HSE12 predicts that rubidium zinc mercury fluoride (Rb2ZnHgF6) [Fm-3m, no. 225] has a calculated band gap of 4.3 eV.

optB88-vdW gives Nb3Ru4Al intermetallic [R-3m, no. 166] a calculated band gap of 0.0 eV.

HSE06 predicts that sodium silver sulfide (NaAgS) [Cmme, no. 67] has a calculated band gap of 3.2 eV.

DSH gives HfZrSi2O8 [P-42m, no. 111] (constrained to the HfZrTi2O8 lattice) a calculated band gap of 3.2 eV.

HSE06 gives Sc4AuAg2Al [R-3m] a calculated band gap of 0.0 eV.

HSE06+D3 predicts that magnesium scandium sulfide (MgSc2S4) [R-3m, no. 166] has a calculated band gap of 2.8 eV. Experiment gives MgSc2S4 (Fd-3m) a band gap of 3.0 eV (powder, 300 K, optical).

HSE06 predicts that akimotoite (MgSiO3) [R-3, no. 148] (+3% equibiaxial strain in (11-20), other strain components zero) has a calculated band gap of 7.4 eV. Experiment gives unstrained MgSiO3 (enstatite, Pbca) a band gap of 8.8 eV (300 K, normal-incidence specular reflectance).

HSE06 gives Rb2CsYF6 [Fm-3m] a calculated band gap of 7.3 eV.

PBEsol+SOC gives Ce2Se2BrCl [P-4m2, no. 115] (+1% axial strain in the [001] direction) a calculated band gap of 0.0 eV.

HSE06 predicts that Sn3Mg2Se2Te3 [Immm, no. 71] ((001) biaxial strain, ε = +0.75%) has a calculated band gap of 0.7 eV.

DD-RSH-CAM gives cesium bismuth sulfide (CsBiS2) [R3m, no. 160] (constrained to the RbBiS2 lattice) a calculated band gap of 1.9 eV. In experiments on unstrained CsBiS2 (β, CsSbS2 type, P21/c), the band gap is 1.43 eV.

r2SCAN predicts that Mn5Pd intermetallic [Amm2, no. 38] (constrained to the Mn5Co lattice) has a calculated band gap of 0.0 eV.

HSE06+D3(BJ) gives As2S3 [Pnma, no. 62] (constrained to the As2Se3 lattice) a calculated band gap of 1.7 eV. In experiments on unstrained As2S3 (amorphous, glass), the optical gap is 2.39 eV (approximate).

HSE06+D3(BJ) gives C26H12Br4GaS14 [P2_1/m, no. 11] a calculated band gap of 0.0 eV.

HSE06 gives K2Fe2AlGaH12 [C2] (-1.5% biaxial strain in the (001) plane) a calculated band gap of 3.5 eV.

GW (G0W0 from PBEsol) gives PbSi4O9 [P-6c2] a calculated band gap of 4.9 eV.